HSE06 hybrid DFT run on SiSe2 (I-42d) finished: computed electronic band gap = 3.44 eV; vs measured: SiSe2 (phase not stated): band gap = 2.4 eV
HSE06 hybrid DFT run on Sn4O7 (P21/c) finished: computed electronic band gap = 1.59 eV
r2SCAN meta-GGA run on Ag2CaNa (Fm-3m) finished: computed electronic band gap = 0.00 eV
optB88-vdW run on rhodium ditelluride (Pa-3) finished: computed electronic band gap = 0.00 eV; vs measured: band gap = 0 eV (pyrite type, a metal, no gap)
r2SCAN meta-GGA run on Os3ReBaSi4 (Pm) finished: computed electronic band gap = 0.00 eV
HSE06 hybrid DFT run on scheelite-type yttrium chromate(V) finished: computed electronic band gap = 1.91 eV
r²SCANh run on Na3Ca4N9F8 (C2/m) finished: computed electronic band gap = 5.29 eV
r²SCAN+rVV10 run on W2BiTlO8 (I-4) finished: computed electronic band gap = 1.71 eV
HSE06 hybrid DFT run on AlSiS3 (R-3) finished: computed electronic band gap = 3.34 eV
HSE06 hybrid DFT run on Nb3O7F (Cm) finished: computed electronic band gap = 2.26 eV; vs measured: Nb3O7F (Cmmm): band gap = 3.39 eV (powder, UV-Vis diffuse reflectance)
r²SCAN+U run on MnNiMgF6 (Pmn2_1) finished: computed electronic band gap = 3.55 eV
HSE06 hybrid DFT run on BaZr4P6O24 (R-3) finished: computed electronic band gap = 6.43 eV